Computed values

GW (G₀W₀@PBE) run on zinc-blende ZnS [F-43m] finished: calculated smallest direct gap = 3.364 eV [measured: band gap 3.6 eV (sphalerite)]
PBE0@PBE run on ordered Si0.5Ge0.5 [P-3m1], +1.2% strain applied along the [0001] axis finished: calculated smallest direct gap = 1.386 eV
HSE06@PBE run on rock-salt MgO, +1.2% (001) biaxial strain finished: calculated smallest direct gap = 6.274 eV [measured: unstrained MgO (Fm-3m): band gap 7.8 eV (direct)]
GFN1-xTB (tight binding) run on wurtzite BP [P63mc], at 4 GPa finished: calculated smallest direct gap = 2.607 eV [measured: BP (F-43m): smallest direct gap 4.25 eV (film, photo- and electroreflectance)]
PBEsol0 run on HgTe [F-43m], at 6 GPa finished: calculated smallest direct gap = 0.838 eV [measured: HgTe (zincblende, F-43m) at ambient pressure: band gap 0.0 eV (298 K, zero-gap, direct)]
PBE0 run on YKO2 [R-3m], cell parameters taken from KLaO2 finished: calculated smallest direct gap = 5.520 eV
LDA run on SrCd2As2 [P-3m1] finished: calculated smallest direct gap = 0.173 eV
GW (G₀W₀@PBE) run on cassiterite (SnO2), +1.5% (001) biaxial strain finished: calculated smallest direct gap = 2.070 eV [measured: unstrained SnO2 (P42/mnm): band gap 3.6 eV (0 K)]